Computed values

Crystal  Symmetry  Method  Result  observed
CsCrF4  Cmcm  r2SCAN+U  ΔH_f -3.1 eV per atom  -
As2AuLa  Fmm2  r2SCAN  volume 23 Å^3/atom  -
Cs3InSn4  Cmcm  r2SCAN  volume 49 Å^3/atom  -
AsCl9  C2/c  r2SCAN+D3  calculated E_g (direct) 1.42 eV  -
BI2Zr2  P-3m1  r2SCAN+rVV10  net magnetic moment μ 0.0 μB/atom  -
F24Mn7Ni5  P312  r2SCAN+U  net magnetic moment μ 0.7 μB/atom  -
Cl9K3MnTh  R-3  r2SCAN+U+rVV10  calculated E_g (direct) 4.51 eV  -
Li2NaSb  Fm-3m  PBE  volume 20 Å^3/atom  -
KLaMnWO6  P21/m  r2SCAN+rVV10  net magnetic moment μ 0.0 μB/atom  -
FeMn4Sb5  C2/c  r2SCAN  net magnetic moment μ 1.7 μB/atom  -
CsF4Ti  P4/nmm  r2SCAN  volume 17 Å^3/atom  volume = 16.91 Å³/atom (diffraction)
Fe4Hf3LuO12  Pc  r2SCAN+U  ΔH_f -2.9 eV per atom  -